Computed values

We ran r2SCAN meta-GGA on Be2CdHgTe4 (I-4) and found that its cell volume per atom is 28 Å³/atom.

We ran PET-MAD-S 1.6 (machine-learned potential) on RhTaO4 (I4_1md) and found that its cell volume per atom is 11 Å³/atom.

When TiSe2 (P-3m1) is measured, the volume is 21.60 Å³/atom (diffraction). When 1T-TiSe2 is calculated with DFT-LDA, the cell volume per atom is 20 Å³/atom.

When Sn4GeSe5 (R-3m) is calculated with MACE-MPA-0 (machine-learned potential), the cell volume per atom is 27 Å³/atom.

We ran DFT (PBEsol) on BaLuO6Br (P312) (at 6 GPa) and found that its cell volume per atom is 14 Å³/atom.

In the lab, Ga2S3 (Cc) shows a volume of 21.34 Å³/atom (294 K, diffraction). When Ga2S3 (R-3c) is calculated with r2SCAN meta-GGA, the cell volume per atom is 18 Å³/atom.

We ran SCAN+rVV10 on ZrZnAl2 (P4/mmm) and found that its cell volume per atom is 16 Å³/atom.

We ran rigid-ion Morse (force field) on beta-Al2TiO5 (+2% uniaxial strain along [001]) (remark: doubtful: it relaxed to a cell whose proportions differ from the given one's by over 8%) and found that its cell volume per atom is 10 Å³/atom.

When LaZn3Al (I4mm) is calculated with GAM, the cell volume per atom is 20 Å³/atom.

We ran SOGGA on BaCd2AgZn (Fmm2) and found that its cell volume per atom is 24 Å³/atom.

We ran optB88-vdW on ordered YGa1.5Al1.5 (Pmmm) and found that its cell volume per atom is 19 Å³/atom.

When Cd4SbAsCl2 (I-4) is calculated with PET-OMat-S (machine-learned potential), the cell volume per atom is 33 Å³/atom.

When Fr2PdPtH4 (Amm2) is calculated with DFT (PBEsol), the cell volume per atom is 22 Å³/atom.

We ran r2SCAN+D3(BJ) on La2Pt4ZnAg3 (C222) and found that its cell volume per atom is 20 Å³/atom.

Experimentally, unstrained Ba2ZnWO6 (Fm-3m) has a volume of 13.37 Å³/atom (diffraction). We ran DFT (PBEsol) on Ba2ZnWO6 (Fm-3m) (+3.6% biaxial strain in the (110) plane) and found that its cell volume per atom is 14 Å³/atom.

When Cs3SeO4H (P-43m) is calculated with r2SCAN+D4, the cell volume per atom is 25 Å³/atom.